PtPd2Cd in P4/mmm / r2SCAN+SOC / volume 15.9 Å³/atom
ordered Sn1.5Si1.5Pb in P3m1, -0.5% (10-10) biaxial strain / r2SCAN (remark: without LO-TO splitting) / highest zone-center phonon 332 cm-1
CdPbSTe in Pmm2 / TPSS / formation energy -0.38 eV/atom
In2GaAl2Sb5 in I-4m2 / PET-MAD-S 1.6 (machine-learned potential) / formation energy -0.23 eV/atom
Na2Mg2SbP in P4mm, 1 + 1 superlattice / PBEsol / formation energy -0.53 eV/atom
NiZnGa in Imma / PET-OMat-S (machine-learned potential) / shear modulus (Hill average) 51.86 GPa / Young's modulus (Hill average) 133.4 GPa / Poisson's ratio (Hill average) 0.287 / longitudinal speed of sound in a polycrystal 4.969 km/s / transverse speed of sound in a polycrystal 2.718 km/s / elastic Debye temperature 363.6 K
tetragonal perovskite SrHfO3, +1% (001) biaxial strain / HSE06 / computed smallest direct gap 5.726 eV [observed: SrHfO3 (Pnma): band gap 6.1 eV (film, spectroscopic ellipsometry)]
beta-W-type Nb3In, +1% (110) biaxial strain / LDA / density of states within about 0.2 eV of the Fermi level 1.467 states/eV per atom / mean in-plane stress, positive in tension 0.736 GPa